Q: What does PET-OMat-S (machine-learned potential) give for Ti5NbC3N3 (space group Cm) (-1.6% uniaxial strain along [100])?
A: The V/N is 10.1 A^3/atom.

Task: estimate the GGA-PBEsol result for Al3NP2 (space group C222) (-1% uniaxial strain along [100]).
Answer: V/N 16.4 A^3/atom

Q: What does SevenNet-l3i5+D3(BJ) (machine-learned potential) give for sodalite-type Ca<sub>4</sub>Al<sub>6</sub>O<sub>12</sub>S (space group I-43m)?
A: The V/N is 16.0 A^3/atom.

Q: What does LAK give for NbAl<sub>3</sub> (space group Cmmm)?
A: The V/N is 16.5 A^3/atom.

Task: estimate the PET-OMat-S+D3(BJ) (machine-learned potential) result for bismuthinite (Bi<sub>2</sub>S<sub>3</sub>) (space group Pnma) ((001) biaxial strain, ε = -1.2%).
Answer: V/N 23.8 A^3/atom
When unstrained Bi2S3 (Pnma) is measured, the volume is 25.35 Å³/atom (diffraction).

Q: What does GGA-PBEsol give for 4H-SiC (space group P63mc) (at 6 GPa)?
A: The V/N is 10.1 A^3/atom.
When SiC (R3m) at ambient pressure is measured, the volume is 10.36 Å³/atom (diffraction).

Q: What does PBE+rVV10L give for SnPb<sub>3</sub>Te<sub>4</sub> (space group Pm-3m)?
A: The V/N is 34.0 A^3/atom.

Task: estimate the GGA-PBEsol result for Pd<sub>5</sub>AuSn<sub>2</sub> (space group Amm2) (at p = 12 GPa).
Answer: V/N 15.1 A^3/atom